Calculated properties

Sc4AsP2Te [Cmmm]
functional: r²SCAN
bulk elastic modulus: 91 GPa

GaMn3Hf2 [R-3m], ε_biax = +0.5% in the (0001) plane
functional: HSE06
remark: without LO-TO splitting
maximum zone-center phonon frequency (no LO-TO splitting): 334 cm^-1

InY3S [Pm-3m]
functional: PET-MAD-S 1.6 (machine-learned potential)
modulus of rigidity (Hill average): 36.67 GPa
E_Hill: 94.23 GPa
elastic tensor component C11: 165.4 GPa
elastic tensor component C12: 26.74 GPa
elastic tensor component C44: 23.24 GPa
Poisson's ratio (Voigt–Reuss–Hill average): 0.285

SnCuSc2 [F-43m]
functional: LDA
remark: doubtful: it includes the strain energy of another functional's geometry
E_form: -0.06 eV per atom

PdGeTe [F-43m]
functional: r2SCAN-L
V/N: 22.5 Å³/atom

SrCdO2 [P3121], on the lattice of SrZnO2
functional: PBEsol
remark: without LO-TO splitting
maximum zone-center phonon frequency (no LO-TO splitting): 665 cm^-1

Al3RhRu3Ti [Amm2]
functional: HSE06
theoretical Eg: 0.00 eV

GaAlNSb [Cc]
functional: PBEsol
θD from elastic constants: 378.8 K

Sn2Pb2SeTe3 [R3m], ε_biax = -1% in the (0001) plane
functional: HSE06
lowest zone-centre optic mode frequency (negative when imaginary): 29.84 cm^-1

A15 SnTa3, ε_biax = -3.6% in the (001) plane
functional: PET-OMat-S (machine-learned potential)
V/N: 18.1 Å³/atom
experimental value: unstrained SnTa3 (Pm-3n): volume 18.36 Å³/atom (diffraction)

Sn8AgNi [C222]
functional: HSE06
theoretical Eg: 0.00 eV

Cd2SrRb2S4 [C2/m], ε_biax = -2% in the (001) plane
functional: PBEsol
V/N: 27.1 Å³/atom